Computed values

Heusler MnPd$_{2}$Sb; LDA; N(E) within ~0.2 eV of E$_{F}$: 0.451 states/eV per atom; mean carrier speed at the Fermi energy: 5.256 10⁵ m/s; near-E$_{F}$ spin polarization: -17.46 %; maximum atom-resolved spin moment: 3.860 μ_B; vs experiment: ordered moment 4.4 μB (for Mn, magnetic and neutron diffraction study)
BaCu$_{4}$As$_{2}$ (No. 166), +0.8% (0001) biaxial strain; HSE06; N(E) within ~0.2 eV of E$_{F}$: 0.119 states/eV per atom
Zr$_{8}$V (No. 139); r2SCAN (remark: not the ground state; doubtful); N(E) within ~0.2 eV of E$_{F}$: 1.513 states/eV per atom
ZrIr6Al (P4/mmm); HSE06; N(E) within ~0.2 eV of E$_{F}$: 0.570 states/eV per atom
RuCu4Au4 (I4/mmm), on the lattice of RuCu4Ni4; r2SCAN; N(E) within ~0.2 eV of E$_{F}$: 0.629 states/eV per atom
TaVS$_{2}$Se$_{2}$ (No. 160); rMS-RPBEl; N(E) within ~0.2 eV of E$_{F}$: 0.482 states/eV per atom; near-E$_{F}$ spin polarization: 1.25 %; maximum atom-resolved spin moment: 1.055 μ_B
TiNbRu2Co2 (Imm2); HSE06; N(E) within ~0.2 eV of E$_{F}$: 0.847 states/eV per atom
Ag$_{2}$Cu$_{3}$Al$_{5}$ (No. 8), -1.6% (100) biaxial strain; r2SCAN; N(E) within ~0.2 eV of E$_{F}$: 0.219 states/eV per atom; E(ε) − E(0): 5.093 meV per atom; average in-plane stress (σ$_{xx}$ + σ$_{yy}$)/2 (tensile > 0): -3.473 GPa
TiMnSe$_{4}$ (No. 10); MVS; N(E) within ~0.2 eV of E$_{F}$: 0.321 states/eV per atom; near-E$_{F}$ spin polarization: 74.53 %; maximum atom-resolved spin moment: 3.414 μ_B
CrCo$_{2}$PdN (No. 123), ε_[001] = +2.4%, uniaxial; MS1; N(E) within ~0.2 eV of E$_{F}$: 0.632 states/eV per atom; near-E$_{F}$ spin polarization: 11.72 %; maximum atom-resolved spin moment: 2.732 μ_B; E(ε) − E(0): 4.531 meV per atom; axial stress under uniaxial loading (tensile positive): 4.464 GPa
Pd3Cu7 (C2/m), +2.4% uniaxial strain along [001]; HSE06; N(E) within ~0.2 eV of E$_{F}$: 0.214 states/eV per atom; E(ε) − E(0): 3.692 meV per atom; axial stress under uniaxial loading (tensile positive): 3.456 GPa
NiAgSn$_{8}$ (No. 21); PBEsol; N(E) within ~0.2 eV of E$_{F}$: 0.409 states/eV per atom